Hg4S2SeTe in Cm / PBEsol+D3(BJ) / average volume per atom 27.4 Å³ per atom
tetragonal Ta2Ti2GeSi in #99, on the lattice of Ta2V2GeSi / AM05 / average DOS within approximately ±0.2 eV of the Fermi level 0.562 states/eV per atom
tetragonal MgCuZnCdSe4 in #82, at 2 GPa / PET-OMAD-S (machine-learned potential) / average volume per atom 23.1 Å³ per atom
cubic Laves phase NbCo2, +1% biaxial strain in the (001) plane / GGA-PBEsol / lowest zone-centre optic mode frequency (negative when imaginary) -79.27 cm-1
orthorhombic Y2AsSe in #59 / PET-OMAD-S (machine-learned potential) / heat of formation -1.78 eV/atom
high-pressure clinoenstatite (magnesium metasilicate) in #15, at 2 GPa / HSE / average volume per atom 10.0 Å³ per atom [experiment: MgSiO3 (Pbca) at ambient pressure: volume 10.40 Å³/atom (diffraction)]
monoclinic Cs2Zn2SnTe4 in #12 / r2SCAN+SOC / average volume per atom 36.5 Å³ per atom
AuCoP in P4/nmm / DFT-LDA / heat of formation -0.23 eV/atom
ZnWN2 in P63/mmc, -0.75% biaxial strain in the (10-10) plane / GGA-PBEsol / total energy per atom referenced to zero strain 2.417 meV per atom / average in-plane normal stress (+ tensile, − compressive) -4.403 GPa
monoclinic Al2In2PAsSb2 in #8 / BEEF-vdW (remark: without LO-TO splitting) / highest-frequency Γ mode without LO–TO splitting 334 cm-1
tetragonal FeRhNi in #107 / SevenNet-l3i5 (machine-learned potential) (remark: doubtful: it relaxed to a cell whose proportions differ from the given one's by over 8%) / shear modulus (VRH average) 66.84 GPa / Young's modulus (Voigt–Reuss–Hill average) 186.6 GPa / second-order elastic constant C11 373.7 GPa / second-order elastic constant C12 204.6 GPa / second-order elastic constant C13 310.6 GPa / second-order elastic constant C33 432.8 GPa
Ca2O2BrCl in C2/m / r2SCAN+D3(BJ) / hole eff. mass (directional harmonic avg.) 2.626 m0 / maximum zone-centre vibrational frequency of the computational cell 888.4 cm-1 / alloy formation enthalpy from the C2/m parent compounds CaOCl and CaOBr -1.038 meV per atom